We ran PBEsol on AgCuGa₃Ni₃ in Pmm2 (+1.5% biaxial strain in the (100) plane) and found that its volume per atom is 13.0 Å³ per atom.

We ran r2SCAN on C₄MoV₅ in P4/m and found that its calculated density is 6.914 g cm⁻³, its mean nearest-neighbour distance is 2.153 Å, its a is 5.714 Å, its cell parameter along the c axis is 2.933 Å and its Mo-site bond length averaged over the 4 nearest neighbours is 2.211 Å.

We ran SevenNet-l3i5 (machine-learned potential) on C₈Si₄VZr₃ in P1 and found that its volume per atom is 12.5 Å³ per atom.

When Fe₃Sn₂ in R3̄m (+3% uniaxial strain along [0001]) is calculated with TASK, the magnetization M is 1.52 μB per atom. When Fe3Sn2 (R-3m) is measured, the net moment is 1.26 μB/atom (roughly, at 5 K, by magnetometry, on a single crystal).

When LaAsO4 in I41/amd (-3% biaxial strain in the (001) plane) is calculated with HSE06, the calculated E_g (direct) is 6.248 eV and the direction-averaged in-plane stress σ_ip (positive for tension) is -6.402 GPa.

When ordered Si₀.₃₇₅Ge₀.₆₂₅ in R3m (+3% biaxial strain in the (0001) plane, other dimensions held) is calculated with GW (G0W0 from r2SCAN), the calculated bandgap is 0.69 eV.

We ran PBEsol on CoPt4 in I4/mmm (-0.8% biaxial strain in the (001) plane) (remark: doubtful) and found that its E_MCA (positive: easy axis, negative: easy plane) is 0.376 meV/atom, its magnetocrystalline anisotropy energy density (positive for an easy axis) is 4.279 MJ/m³ and its energy difference ΔE with respect to the unstrained lattice is 2.077 meV/atom.

When Ba₂PbS₄Sr in P2/m is calculated with r2SCAN, the enthalpy of formation is -1.99 eV atom⁻¹.

We ran AM05+SOC on 1T-vanadium(IV) selenide in P3̄m1 (at 1 GPa) and found that its magnetization M is 0.21 μB per atom.

We ran PBEsol on CdNbPt₂ in P4/mmm and found that its volume per atom is 16.3 Å³ per atom.

We ran HSE06 on CCrGaMo in P3̄m1 and found that its calculated bandgap is 0.00 eV.

When Bi₃Mg₄O₁₄Sb in C2/m is calculated with SevenNet-l3i5 (machine-learned potential), the VRH shear modulus G is 53.11 GPa, the VRH-averaged elastic modulus E is 138.3 GPa, the Hill-averaged Poisson ratio is 0.302, the longitudinal sound velocity v_l (polycrystalline) is 5.444 km s⁻¹, the transverse sound velocity v_t of the polycrystalline aggregate is 2.899 km s⁻¹ and the Θ_D (elastic) is 412.5 K.